Computed values

r2SCAN meta-GGA predicts that N3 Pa1 Ta1 [Cmcm] has a formation energy of -1.64 eV/atom.
r2SCAN+rVV10 predicts that C1 Nb6 Zr1 [I4/mmm] has a volume of 17.0 Å³/atom.
r2SCAN meta-GGA predicts that NaMnIO6 [R-3] has a net magnetic moment of 0.00 μB/atom.
r2SCAN+U gives B1 Fe1 O4 Sr1 [P-6] a density of 4.29 g/cm³ and an energy above competing phases of 20 meV/atom.
r2SCAN+U+rVV10 gives Ba4 C2 Cr1 Fe1 O10 [P1] a density of 5.42 g/cm³ and an energy above competing phases of 52 meV/atom.
r2SCAN meta-GGA gives LiThSi [I4/mmm] a density of 6.45 g/cm³, a cohesive energy of 4.52 eV/atom and a states at Fermi level of 0.62 per eV per atom.
r2SCAN+U predicts that Co1 Na2 Ni1 O4 [P2/m] has a calculated band gap of 0.00 eV.
r2SCAN meta-GGA gives Nb1 Ni3 [Pmmn] a formation energy of -0.28 eV/atom. In the lab, it shows a formation enthalpy of -130 kJ/mol (give or take 0.049, by calorimetry).
HSE06 hybrid DFT predicts that Mo2Te3Se [R3m] has a calculated band gap of 1.22 eV.
HSE06 hybrid DFT predicts that Be1 C1 F1 Li1 O3 [P31c] has a formation energy of -2.32 eV/atom.
DFT (PBE) gives Ag1 Al1 La2 [Fm-3m] a density of 6.05 g/cm³, an energy above competing phases of 50 meV/atom, a cohesive energy of 3.89 eV/atom and a states at Fermi level of 1.25 per eV per atom.
r2SCAN meta-GGA predicts that Be1 O3 Si1 [Cc] has a volume of 11.8 Å³/atom.
HSE06 hybrid DFT predicts that CsNa2TaS4 [I-42m] has a calculated least direct gap of 3.56 eV.
r2SCAN meta-GGA gives Be2 F1 P1 [R-3m] a volume of 13.0 Å³/atom.
r2SCAN meta-GGA predicts that pyrite-type nickel disulfide has a calculated band gap of 0.55 eV. In experiments on it, the band gap is 0.3 eV (cubic pyrite, 300 K, optical studies).
r2SCAN meta-GGA gives Cr1 K1 Te2 [R3m] a volume of 29.7 Å³/atom.
r2SCAN+U fit to orders predicts that Mn2O3F [Amm2] (transition: Néel) has a Curie-Weiss temperature by the fit to orders of -19 K.
PBEsol+U+V (U and V by linear response) predicts that F8 Ti1 V1 [P4/mmm] (element: V) has a largest moment of an atom by PBEsol+U+V of 0.75 μB.
r2SCAN+U+rVV10 gives LiNiO2 [C2/m] a volume of 8.3 Å³/atom.
r2SCAN+U gives Br4 Cl2 Tc1 V1 [C2] a density of 3.97 g/cm³ and an energy above competing phases of -5 meV/atom.
r2SCAN meta-GGA predicts that A15 Zr$_{3}$Sn has a volume of 22.4 Å³/atom. When Zr3Sn (Pm-3n) is measured, the volume is 22.31 Å³/atom (diffraction).
r2SCAN meta-GGA predicts that Be2 O8 P2 Sr1 [P-3] has a calculated band gap of 7.15 eV.
r2SCAN meta-GGA predicts that Co1 P1 Zr4 [P4/mcc] (remark: the magnetic order is undecided) has a largest atomic moment of 0.28 μB, a magnetisation of 0.01 T, a size of the spin polarisation at Fermi level of 1 % and a lead of parallel spins over the best other order of 2 meV per magnetic atom.
r2SCAN meta-GGA predicts that the (010) surface of Hf2Ti3Ni2Os3 [Cmcm] (no spin) has a surface energy of 1.82 J/m2.